When the (100) surface of orthorhombic magnesium orthostannate (space group Pbam, No. 55) (t_film = 5.2 Å) is calculated with PBEsol+D3, the electron affinity (EA) is 4.5 eV.
When the (001) surface of monoclinic ordered RuGe0.5Si0.5 (space group P21, No. 4) (t_film = 9.5 Å) is calculated with DFT (PBEsol), the surface energy per unit area is 2.5 J m⁻².
When monoclinic O8Sn7Zn (space group Cm, No. 8) is calculated with SevenNet-0+D3(BJ) (machine-learned potential), the Voigt–Reuss–Hill shear modulus is 15.32 GPa, the modulus of elasticity (Hill average) is 37.89 GPa and the isotropic Poisson ratio (VRH) is 0.237.
We ran DFT-LDA on the neutral point defect V_Si (site 11 of 11) in monoclinic GeSi11 (space group Cm, No. 8) (36-atom host supercell, Ge-rich regime) (remark: doubtful: it includes the strain energy of another functional's geometry) and found that its E_f is 3.5 eV.
We ran r2SCAN meta-GGA on the (001) surface of platinum (t_film = 3.9 Å) and found that its surface energy per unit area is 2.1 J m⁻². Measurements on Pt (Fm-3m) find a mean surface energy of 2.28 J/m² (polycrystal).
When S substituting for N (site 4 of 4) in HfTi2N3 (space group P2/m) (1 in 12) is calculated with DFT (PBE), the density of electronic states g(E) within roughly 0.4 eV on either side of the Fermi level is 0.422 states/eV per atom.
We ran DFT (PBE) on the (010) surface of orthorhombic HfO4Sn (space group Cmmm, No. 65) (t_film = 13.8 Å) and found that its mean distance to the closest neighbouring atom is 2.036 Å, its film thickness measured between the outermost atomic centers is 13.29 Å and its shortest nearest-neighbor distance is 1.974 Å.
When the (010) surface of orthorhombic platinum digermanide (space group Pnnm, No. 58) (t_film = 12.4 Å) is calculated with DFT (PBEsol), the surface energy per unit area is 1.3 J m⁻².
We ran r2SCAN meta-GGA on the (10-10) surface of trigonal HfS6Zr2 (space group P-3m1, No. 164) (t_film = 8.1 Å) and found that its ionization potential is 6.8 eV.
We ran DFT (PBEsol) on the (001) surface of MnP-type PtGe (space group Pnma) (12.2 Å film) and found that its surface energy per unit area is 1.4 J m⁻².
When monoclinic GeNiPtSi (space group P21/m, No. 11) is calculated with DFT (PBEsol), the density of electronic states g(E) within roughly 0.2 eV on either side of the Fermi level is 0.355 states/eV per atom.
When the (10-10) surface of hexagonal N3NbTa2 (space group P-62m, No. 189) (t_film = 13.5 Å) is calculated with optB88-vdW, the density of electronic states g(E) within roughly 0.2 eV on either side of the Fermi level is 0.402 states/eV per atom.
We ran HSEsol on the (0001) surface of β-silicon nitride (t_film = 7.3 Å) and found that its calculated energy band gap is 3.2 eV. In the lab, bulk Si3N4 (Fd-3m) shows a band gap of 4.85 eV (powder, soft X-ray emission and absorption).
When the point defect Mn_Au in gold (sublattice concentration 1/27) is calculated with DFT (PBE) (remark: doubtful), the density of electronic states g(E) within roughly 0.4 eV on either side of the Fermi level is 0.335 states/eV per atom.
We ran PBEsol+D3(BJ) on a two-dimensional crystal of monoclinic SSe2Sn2Te (space group P2/m, No. 10) (1L) (remark: doubtful: it includes the strain energy of another functional's geometry) and found that its E_f is -0.2 eV/atom.
When the neutral point defect V_Ga (next to 3 As and 1 Sb) in CuPt-ordered GaAs0.5Sb0.5 (space group R3m, No. 160) (28-atom supercell, elemental reference states) is calculated with DFT (PBEsol) (remark: doubtful: it includes the strain energy of another functional's geometry), the E_f is 2.8 eV.
When the (100) surface of tetragonal AuSe2Tl (space group I-4m2, No. 119) (t_film = 9.1 Å) is calculated with DFT-LDA (remark: doubtful: the cells may differ in a second way, such as a distortion that only some of them made, so their differences needn't come from the stated change), the work function Φ is 4.9 eV.
When monoclinic HfO5W (space group Cc, No. 9) is calculated with DFT-LDA, the E_f is -3.0 eV/atom.
We ran DFT (PBE) on the (110) surface of tetragonal ordered In0.5Ga0.5Se (space group P4/mmm, No. 123) (t_film = 8.6 Å) and found that its density of electronic states g(E) within roughly 0.2 eV on either side of the Fermi level is 0.409 states/eV per atom.
When the (100) surface of orthorhombic BiSbTe3 (space group Immm, No. 71) (t_film = 9.1 Å) is calculated with MACE-MPA-0 (machine-learned potential), the surface energy per unit area is 0.2 J m⁻².
We ran DFT (PBEsol) on the point defect Bi_Hf (site 2 of 2) in orthorhombic ordered Hf0.75Zr0.25N (space group Imm2, No. 44) (dopant: Bi, 6.67%) and found that its density of electronic states g(E) within roughly 0.4 eV on either side of the Fermi level is 0.236 states/eV per atom.
When the (110) surface of LaAg2 (space group Imma) (4.0 Å film) is calculated with SevenNet-0 (machine-learned potential), the surface energy per unit area is 0.9 J m⁻².
We ran PBE+rVV10L on a (001) film of W (about 8 Å thick, with In for the outermost W) and found that its density of electronic states g(E) within roughly 0.2 eV on either side of the Fermi level is 0.574 states/eV per atom.
We ran DFT (PBEsol) on a (010)-oriented film of NiPdSi2 (thickness ≈ 11 Å, indices referred to the ordered cell) and found that its lattice parameter a is 3.386 Å, its b is 5.832 Å, its mean distance to the closest neighbouring atom is 2.332 Å and its distance between the outermost atomic planes is 9.540 Å.
We ran PBE+D3 on 4H-tin disulfide and found that its calculated energy band gap is 1.0 eV. In experiments on SnS2 (P63mc), the band gap is 2.22 eV (4-layer polytype, optical absorption).
We ran DFT (PBEsol) on the (110) surface of tetragonal CrN2Ti (space group P4/mmm, No. 123) (t_film = 4.2 Å) and found that its mean distance to the closest neighbouring atom is 1.971 Å, its film thickness measured between the outermost atomic centers is 2.282 Å and its shortest nearest-neighbor distance is 1.953 Å.
When the (010) surface of orthorhombic ordered CuCl0.5Br0.5 (space group Pmc21, No. 26) (t_film = 6.6 Å) is calculated with DFT (PBEsol), the mean distance to the closest neighbouring atom is 2.273 Å, the film thickness measured between the outermost atomic centers is 4.499 Å and the shortest nearest-neighbor distance is 2.227 Å.
We ran DFT (PBE) on the (010) surface of orthorhombic iron diantimonide (space group Pnnm, No. 58) (t_film = 6.5 Å) and found that its surface energy per unit area is 0.9 J m⁻².
We ran DFT-LDA on PdPt3S4 (space group Fmmm) and found that its calculated HOMO-LUMO energy gap ΔEHL is 0.000 eV.
We ran r2SCAN meta-GGA on the point defect Pb_Ge in monoclinic ordered NiGe0.25Si0.75 (space group Pm, No. 6) (sublattice concentration 1/4) and found that its density of electronic states g(E) within roughly 0.4 eV on either side of the Fermi level is 0.263 states/eV per atom.
When the neutral point defect V_Ru (next to 8 Ru) in cubic AlRu3 (space group Fm-3m, No. 225) (32-site supercell) is calculated with DFT-LDA, the average nearest-neighbor outward relaxation at the defect site is 0.004 Å and the maximum displacement of a host atom from its unrelaxed position is 0.048 Å.
We ran DFT (PBEsol) on Sc4InN5 (space group R-3m) and found that its total (electronic + ionic) dielectric constant is 50.